Cs2UO2Cl4 (C2/m): theory against experiment

Volume. Calculations give 28.32 Å³/atom with r²SCAN+rVV10, 29.31 Å³/atom with PET-OMat-S+D3(BJ) (machine-learned potential), 29.12 Å³/atom with r²SCAN+D4, 29.63 Å³/atom with r²SCAN+SOC, 28.64 Å³/atom with DFT-PBEsol, 31.56 Å³/atom with MACE-MPA-0 (machine-learned potential), 26.44 Å³/atom with LDA+U, 29.72 Å³/atom with DFT (r2SCAN) and 29.5 Å³/atom with SevenNet-0+D3(BJ) (machine-learned potential). Experiment gives 29.24 Å³/atom (diffraction).

Highest zone-center phonon (calculated without LO-TO splitting). Calculations give 910 cm⁻¹ with DFT (r2SCAN), 884.6 cm⁻¹ with DFT-PBEsol, 906 cm⁻¹ with r²SCAN+rVV10 and 909.6 cm⁻¹ with r²SCAN+D4. Measurements give 922 cm⁻¹ (infrared spectroscopy).